Simulation summary

- wurtzite BrLi: vdW-DF-cx calculated band gap 5.0 eV [observed: BrLi (NaCl structure, Fm-3m): band gap 7.95 eV]
- AgLi3H8N4 (space group I-4), -1.5% biaxial strain in the (001) plane: AM05 mean electron mass 0.51 electron masses
- BPS4 (space group I222), +1.2% biaxial strain in the (001) plane: PBEsol+D3 energy relative to the unstrained cell 1.550 meV/atom, mean in-plane stress, positive in tension 1.024 GPa
- wurtzite AlSb, (11-20) in-plane biaxial strain of -0.5%: AM05 calculated smallest direct gap 1.009 eV [observed: unstrained AlSb (zincblende, F-43m): smallest direct gap 2.3 eV (0 K, at zone centre)]
- NbO6Pb2Ti (space group P4/mmm), (110) in-plane biaxial strain of +3.6%: GGA-PBEsol (remark: doubtful: the k-mesh, or the interpolation on it, may be too coarse) density of states within about 0.2 eV of the Fermi level 0.244 states/eV per atom
- MoNi6Si6 (space group P6/mmm), (0001) in-plane biaxial strain of +2.4%: r²SCAN lowest optical phonon at the zone centre (negative if imaginary) -68.67 cm⁻¹
- MoReS4, free-standing 2D crystal: GGA-PBE work function 4.5 eV
- high-temperature clinoenstatite (MgO3Si) (space group C2/c), (001) in-plane biaxial strain of -1.5%: PBE0 calculated smallest direct gap 7.545 eV [observed: unstrained MgO3Si (enstatite, Pbca): band gap 8.8 eV (300 K, normal-incidence specular reflectance)]
- α-SnO (space group P4/nmm): vdW-DF-cx volume 18 Å³ per atom [observed: volume 17.46 Å³/atom (diffraction)]
- Ru3W (space group Pm-3m), fixed NbRu3 cell: GGA-PBE calculated band gap 0.0 eV
- AsGa4PSb2 (space group Cm), (001) in-plane biaxial strain of -0.8%: PW91 energy relative to the unstrained cell 1.251 meV/atom, mean in-plane stress, positive in tension -0.879 GPa
- NiAs-type CuSn, uniaxial [0001] strain of -1.5%: LDA (remark: doubtful) energy relative to the unstrained cell 1.760 meV/atom
- Ti3Ge2Si (space group P63/mmc): GGA-PBE energy of formation -0.4 eV per atom
- HfO4Sn (space group P2/c): rSCAN hole mass (harmonic mean over directions) 2.109 m_e
- Al4InN5 (space group R-3m), (0001) in-plane biaxial strain of -2.25%: GGA-PBEsol static permittivity 20
- AlInNSb (space group P3m1): GGA-PBEsol density 5.394 g/cm³, mean distance to the nearest neighbour 2.156 Å, lattice constant a 3.878 Å, lattice constant c 6.560 Å, mean distance from the N site to its 4 nearest neighbours 2.194 Å